RbFeMo2O8 (space group P-3m1)
functional: DFT (LDA)
lattice constant a: 5.506 Å
lattice constant c: 7.065 Å
density: 4.130 g/cm³
mean distance to the nearest neighbour: 1.856 Å
shortest distance between two atoms: 1.728 Å
expt.: a = 5.69, c = 7.48 Å

(010) SnHfS3 surface (space group Pnma, #62), 5.5 Å film
functional: DFT (LDA)
surface energy: 0.81 J/m²

Sn3SSe5 (space group P31m, #157), 2D form, 1 layer
functional: DFT (LDA)
remark: doubtful: it includes the strain energy of another functional's geometry
formation energy: -0.31 eV per atom

YFeNiSi2 (space group I-4m2)
functional: DFT-PBEsol
lattice constant a: 3.850 Å
lattice constant c: 9.722 Å
density: 5.984 g/cm³
mean distance to the nearest neighbour: 2.410 Å
shortest distance between two atoms: 2.266 Å